DFT results

InOCl/In2Se3-oct vdW heterojunction by r2SCAN+rVV10 with HSE06 band edges (remark: this method failed a lab check: barrier for holes) → VBO (bottom layer − the top layer) 1.82 eV
HfSi2 on Si(001), with segregated As by DFT (r2SCAN) → interfacial energy 1.00 J/m2
WSeS on PdSe2 by HSE06 with r2SCAN's spin-orbit shift → theoretical bandgap of the bottom layer 2.25 eV, theoretical bandgap of the top layer 1.90 eV
PtSn2(111) (Fm-3m) on a CeO2(111) (Fm-3m) substrate by r2SCAN+rVV10 with HSE06 band edges (remark: this method failed a lab check: a barrier's change between two metals on one substrate) → n-type Schottky barrier 0.761 eV, p-type Schottky barrier 2.72 eV
Pt2HfSi (Cmcm, no. 63) by DFT (r2SCAN) → enthalpy of formation -1.1 eV per atom
TlBiS2(01-12) (R-3m)/CaS(100) (Fm-3m) by r2SCAN+rVV10 with HSE06 band edges → VBO (film − the substrate) 1.23 eV, CBO (film − the substrate) -1.77 eV
MoS2(0001) (P63/mmc)/TiO2(101) (P42/mnm) by r2SCAN+rVV10 with HSE06 band edges → VBO (film − the substrate) 1.75 eV, CBO (film − the substrate) -0.183 eV
BiTe (P-3m1, no. 164) by DFT-LDA → enthalpy of formation -0.2 eV per atom [lab value: formation enthalpy -34 kJ/mol (298 K, EMF of concentration cells)]
RbLaS2(10-14) (R-3m)/PbSe(100) (Fm-3m) by r2SCAN+rVV10 with HSE06 band edges → VBO (film − the substrate) -1.85 eV, CBO (film − the substrate) 1.26 eV
Pnma PdSi(101) on R-3m KErS2(10-14), fit 2 by r2SCAN+rVV10 (remark: this method failed a lab check: work of separation) → interface separation energy 0.941 J/m2
ZrCu2Al5 (I4/mmm, no. 139) by DFT (r2SCAN) → G 79 GPa, Young's modulus 194 GPa
PbTiO3(100) (Pm-3m) on an InBr(010) (Cmcm) substrate by r2SCAN+rVV10 → interface separation energy 0.545 J/m2, d_min (film–substrate) 2.57 angstrom, interface dipole -0.0372 eV